First-principles data

| crystal | space group | theory | result | measured |
|---|---|---|---|---|
| RaPbF6 | Cmme, orthorhombic | r²SCAN | calculated minimum direct band gap 3.36 eV | - |
| Zn2BeSe2Br2 | P-4m2 | HSE | calculated minimum direct band gap 3.88 eV; crystal density 3.21 g/cm3; E_compound − E_competing phases 47 meV per atom | - |
| ZrSn2O6 | Pbcn, orthorhombic | HSE | calculated minimum direct band gap 4.33 eV; calculated band gap including spin-orbit coupling 4.33 eV | - |
| AgSi2As3 | Cmc2_1, orthorhombic | HSEsol | calculated minimum direct band gap 1.61 eV; calculated band gap including spin-orbit coupling 1.25 eV; crystal density 4.96 g/cm3; E_compound − E_competing phases 51 meV per atom | - |
| double perovskite La2NiTiO6 | - | r2SCAN+U | calculated minimum direct band gap 1.77 eV; calculated band gap including spin-orbit coupling 1.59 eV | - |
| LaBiMgSiO6 | P2_1, monoclinic | HSE | calculated minimum direct band gap 5.07 eV; crystal density 7.40 g/cm3; E_compound − E_competing phases 108 meV per atom | - |
| CsSbSe4 | P-1, triclinic | HSE | calculated minimum direct band gap 1.94 eV; calculated band gap including spin-orbit coupling 1.67 eV | - |
| Sc2Si3O9 | P-1, triclinic | HSE | calculated minimum direct band gap 6.65 eV | - |
| ordered Ga0.75Al0.25Se | P3m1, trigonal | HSE | calculated minimum direct band gap 2.20 eV | - |
| CuTa3O8 | Ibam, orthorhombic | HSE | calculated minimum direct band gap 2.60 eV | - |
| Sc3InS6 | R3, rhombohedral | HSE | calculated minimum direct band gap 2.83 eV | - |
| AgAsTeO6 | P-31c, trigonal | HSE | calculated minimum direct band gap 2.11 eV | - |
| ZnIn3As3Te | R3m, rhombohedral | HSE | calculated minimum direct band gap 0.77 eV | - |
| α-SeO2 | - | HSE | calculated minimum direct band gap 5.34 eV; calculated band gap including spin-orbit coupling 5.05 eV | - |
| ScTiCoNiAs2 | R3m, rhombohedral | r²SCAN | calculated minimum direct band gap 1.38 eV | - |
| Sc3MoN4 | P2/c, monoclinic | HSE | calculated minimum direct band gap 1.46 eV | - |
| GeP | R3m | r²SCAN | calculated minimum direct band gap 1.53 eV | GeP (C2/m): band gap 0.9 eV |
| BaZn2N2 | I4_1/amd, tetragonal | HSE | calculated minimum direct band gap 1.89 eV | - |
| MgPa2O6 | C2/c | HSE | calculated minimum direct band gap 4.91 eV; crystal density 8.70 g/cm3; E_compound − E_competing phases -20 meV per atom | - |
| AgCuMgGeTe4 | I-4, tetragonal | HSE | calculated minimum direct band gap 1.08 eV | - |
| zircon-type NbBO4 | - | HSE | calculated minimum direct band gap 4.27 eV; calculated band gap including spin-orbit coupling 4.24 eV | - |
| Ca2SiTeO7 | Imma, orthorhombic | HSE | calculated minimum direct band gap 4.49 eV; crystal density 4.73 g/cm3; E_compound − E_competing phases 69 meV per atom | - |
| Ba2GeO4 | Pnma, orthorhombic | r2SCANh | calculated minimum direct band gap 5.89 eV; crystal density 5.79 g/cm3; E_compound − E_competing phases -62 meV per atom | density 5.71 g/cm³ (orthorhombic) |
| LaAg3O6 | C2/m, monoclinic | HSE | calculated minimum direct band gap 2.03 eV | - |